{"formula": "IrNi3Si4", "sg": "Cc", "case": "+0.8% uniaxial strain along [001]", "xc": "PET-OMat-S (machine-learned potential)", "volume [Å³ per atom]": 12.8}
{"formula": "NbW3", "sg": "Cmmm", "xc": "DFT (PBEsol)", "volume [Å³ per atom]": 16.1}
{"formula": "GeHf2N4", "sg": "P21/m", "xc": "PET-OMat-S (machine-learned potential)", "volume [Å³ per atom]": 14.9}
{"formula": "AuAlSe2", "sg": "P-3m1", "xc": "DFT-LDA", "volume [Å³ per atom]": 19.2}
{"formula": "cubic KBH4", "sg": "F-43m", "xc": "WC", "volume [Å³ per atom]": 11.6, "measured": "KBH4 (P42/nmc): volume = 12.01 Å³/atom (diffraction)"}
{"formula": "MnTe2", "sg": "Pa-3", "case": "+1.5% biaxial strain in the (110) plane", "xc": "DFT (PBE)", "volume [Å³ per atom]": 25.0, "measured": "unstrained MnTe2 (Pa-3): volume = 27.89 Å³/atom (diffraction)"}
{"formula": "Pt3PdGeSi3", "sg": "Pm", "xc": "DFT (r2SCAN)", "volume [Å³ per atom]": 15.4}
{"formula": "Pb2TiSnO6", "sg": "P4/mmm", "xc": "DFT (r2SCAN)", "volume [Å³ per atom]": 12.9}